Simulation summary

At the DFT (PBEsol) level, Ba$_{2}$Ru$_{2}$B$_{2}$H (#115) shows a calculated band gap E$_{g}$ of 0.00 eV.
According to r2SCAN meta-GGA, KP$_{2}$N$_{3}$F$_{2}$ (#30) has a calculated band gap E$_{g}$ of 5.43 eV.
According to HSE06 hybrid DFT, RbBiHf2O6 (R3) has a calculated band gap E$_{g}$ of 4.85 eV.
According to G0W0 with spin-orbit coupling, the lithium scandium telluride LiScTe$_{2}$ (#156) has a calculated band gap E$_{g}$ of 1.76 eV.
According to r2SCAN meta-GGA, Ni3Ga3Ge4 (Im-3m) has a calculated band gap E$_{g}$ of 0.00 eV.
At the HSE06 hybrid DFT level, the calcium vanadium oxide Ca$_{3}$V$_{2}$O$_{8}$ (#12) shows a calculated band gap E$_{g}$ of 5.09 eV. As measured, Ca3V2O8 (R3c) has an optical gap of 3.55 eV (powder, UV-vis diffuse reflectance onset).
At the r2SCAN meta-GGA level, NaScTi2N4 (R-3m) shows a calculated band gap E$_{g}$ of 1.33 eV.
According to HSE06 hybrid DFT, Hg$_{2}$P$_{3}$Cl (#15) has a calculated band gap E$_{g}$ of 1.71 eV.
According to r2SCAN meta-GGA, the barium magnesium germanide Ba$_{3}$Mg$_{8}$Ge$_{6}$ (#139) has a calculated band gap E$_{g}$ of 0.00 eV.
According to r2SCAN meta-GGA, the vanadium iron hydride V$_{2}$Fe$_{4}$H (#123) has a calculated band gap E$_{g}$ of 0.00 eV.
At the HSE06 hybrid DFT level, CNCl (#59) shows a calculated band gap E$_{g}$ of 7.09 eV.
At the HSE06 with spin-orbit coupling level, the silver scandium telluride AgScTe$_{2}$ (#166) shows a calculated band gap E$_{g}$ of 0.73 eV.